Calculated properties

PBE+D3(BJ) run on ordered MoSSe₀.₅Te₀.₅ (P3m1), +2% uniaxial deformation along [112̄0] finished: computed minimum direct band gap = 0.410 eV
HSEsol run on Ca2TiSnO6 (Amm2) finished: computed minimum direct band gap = 5.246 eV
HSE06@PBE run on ordered Sn₀.₅Ge₀.₅S (Pmc2₁) finished: computed minimum direct band gap = 1.588 eV
GGA-PBEsol run on TaBiBa₂Se₆ (Fm3̄m) finished: computed minimum direct band gap = 0.537 eV
r2SCANh run on Pb3Hf2S7 (I4/mmm) finished: computed minimum direct band gap = 2.053 eV
GW (G₀W₀@PBE) run on zinc-blende Si₀.₅Ge₀.₅ (F4̄3m), (001) biaxial strain, ε = -0.8% finished: computed minimum direct band gap = 2.657 eV
GGA-PBEsol run on ZrWO5 (I4mm), at 20 GPa finished: computed minimum direct band gap = 1.631 eV
GW (G₀W₀@PBEsol) run on MgCaOS (R3m) finished: computed minimum direct band gap = 3.777 eV
GGA-PBEsol run on HfO2 (P42/nmc), -1% biaxial strain in the (001) plane finished: computed minimum direct band gap = 4.670 eV [expt.: unstrained HfO2 (monoclinic, P21/c): smallest direct gap 5.61 eV (powder, 300 K, diffuse reflectance)]
HSE run on SnIn₂CdO₆ (P3̄m1) finished: computed minimum direct band gap = 0.732 eV
HSE run on ordered CdS₀.₂₅Se₀.₅Te₀.₂₅ (P3m1), (0001) biaxial strain, ε = +2% finished: computed minimum direct band gap = 0.779 eV
HSE run on sulphur (P3₁21) finished: computed minimum direct band gap = 3.132 eV
HSE03 run on SnGeSb4Te8, sheet, -1% uniaxial strain along a shortest lattice vector finished: computed minimum direct band gap = 0.909 eV
PW91 run on 4H-silicon carbide finished: computed minimum direct band gap = 3.381 eV [expt.: SiC (cubic, F-43m): smallest direct gap 6.0 eV (300 K)]
HSE06@PBE run on GeBi2Te4, sheet finished: computed minimum direct band gap = 1.496 eV
r²SCAN run on antifluorite potassium hexachlorostannate(IV), uniaxial [111] strain of +2%, laterally clamped finished: computed minimum direct band gap = 3.006 eV